First-principles data

Crystal & Symmetry & System & Functional & Theoretical band-gap energy [eV] & observed \\
\hline
Zn$_{16}$ReP$_{7}$N$_{24}$ & P1 & NM calculation & r2SCANh & 1.43 & - \\
Cs$_{2}$SrSb$_{4}$O$_{12}$ & R-3 & - & HSE06 hybrid DFT & 4.64 & - \\
BaLa$_{2}$ZnSe$_{5}$ & P2$_{1}$/c & - & HSE06 hybrid DFT & 2.75 & - \\
LuB$_{2}$C$_{2}$ & P4/mbm & - & r2SCAN meta-GGA & 0.00 & LuB2C2 (phase not stated): band gap = 0 eV (a metal, no gap) \\
Mg$_{3}$Si$_{4}$O$_{10}$F$_{2}$ & Cc & - & HSE06 hybrid DFT & 7.47 & - \\
1T-hafnium disulphide & - & - & an optimally tuned hybrid with spin-orbit coupling & 2.23 & band gap = 1.96 eV (1T octahedral layered) \\
NaTa$_{11}$B$_{4}$Bi$_{2}$ & Pmm2 & - & r2SCAN meta-GGA & 0.00 & - \\
yttrium sesquitelluride (Y$_{2}$Te$_{3}$) & C2/m & - & HSE06 hybrid DFT & 1.39 & - \\
GaAlSb$_{2}$ & I-42d & - & evGW0 & 1.61 & - \\
Ta$_{5}$Tl$_{2}$Te$_{2}$ & I4/mmm & - & DFT (PBEsol) & 0.00 & - \\
Ca4Mg2Sb2S3 & P-3m1 & - & HSE06 hybrid DFT & 1.41 & - \\
half-Heusler NbIrGe & - & - & HSE06 hybrid DFT & 1.29 & - \\
Cu$_{2}$GeO$_{3}$ & Cc & - & HSE06 hybrid DFT & 1.68 & - \\
Zn$_{2}$SnS$_{4}$ & I-4 & - & HSE06 hybrid DFT & 2.63 & - \\
Nb$_{6}$GaC$_{4}$ & Cmcm & - & r2SCAN meta-GGA & 0.00 & - \\
trititanic acid (Ti$_{3}$O$_{5}$(OH)$_{2}$) & Cm & - & HSE06 hybrid DFT & 4.67 & Ti3O5(OH)2 (layered trititanate, C2/m): band gap = 3.65 eV (nanostructure, UV-vis diffuse reflectance) \\